Simulation summary

Compound & Symmetry & Case & experiment & Method & Result \\
\hline
Ta₆Ni₁₆Ga₄Ge₃ & #139 & - & - & r²SCAN & magnetic moment per atom 0.00 μ_B/atom \\
TiNb₃S₆ & #6 & - & - & r2SCAN+rVV10 & shear modulus 51 GPa; tensile modulus 129 GPa \\
(001) YAgSe₂ surface & #62 & - & - & r²SCAN & E_surf 0.49 J/m² \\
Y₃O₄F & #12 & - & - & r²SCAN & calculated electronic band gap 4.72 eV \\
(0001) O3-LiCrO₂ surface & - & - & - & r²SCAN & ionization potential (IP) 2.32 eV \\
Ni₂₉Al₅P₅ & #99 & - & - & r²SCAN & E_f -0.44 eV/atom \\
Li2SrCdAs2 & P-3m1 & - & - & r2SCAN+rVV10 & density 4.96 g/cc; energy above the convex hull of competing phases 39 meV/atom; energy of cohesion 2.97 eV/atom \\
rutile TiO₂ & - & - & electronic permittivity = 7.3 (rutile, square of refractive index) & r²SCAN & r2SCAN high-frequency relative permittivity 6.99 \\
Cu₃Be₅Fe₂O₅ & #156 & - & - & r²SCAN & density 5.38 g/cc; energy above the convex hull of competing phases 182 meV/atom; energy of cohesion 5.42 eV/atom; D(EF) 0.21 per eV per atom \\
TaMo₃N₆ & #193 & - & - & r²SCAN & E_f -0.76 eV/atom \\
cristobalite-type BAsO₄ & - & - & - & HSE & calculated electronic band gap 6.88 eV \\
Hf₄PdAu & #65 & - & - & r²SCAN & volume 19.8 A^3/atom \\
Ni5BeGe3 & P63/mcm & - & - & r²SCAN & volume 11.3 A^3/atom \\
BiCdO₂Cl & #99 & - & BiCdO2Cl (P21/m): volume = 18.65 Å³/atom (293 K, diffraction) & r2SCAN+rVV10 & volume 20.0 A^3/atom \\
Nb₆PbTe & #63 & - & - & r²SCAN & E_f -0.06 eV/atom \\
half-Heusler LiBeN & - & - & - & r²SCAN & magnetic moment per atom 0.00 μ_B/atom \\
Ir₂ZnSi & #225 & - & - & r²SCAN & incompressibility 270 GPa \\
ZnZr4N5 & P2/m & - & - & r²SCAN & volume 13.9 A^3/atom \\
BiSb₂AsO₆ & #2 & - & - & r²SCAN & E_f -1.34 eV/atom \\
(110) La₂WO₆ surface & #68 & - & - & r²SCAN & E_surf 0.84 J/m² \\
TlAlO₂ & #166 & - & - & r²SCAN & shear modulus 65 GPa; tensile modulus 168 GPa \\
LiSn₂O₃(OH)₃ & #62 & - & - & r2SCAN+rVV10 & calculated electronic band gap 3.68 eV \\
AgCuGaAlS4 & P2221 & (120) surface & - & r2SCAN+rVV10 & E_surf 0.68 J/m² \\
Bi₅As₁₁O₂₃ & #1 & - & - & r²SCAN & volume 16.4 A^3/atom \\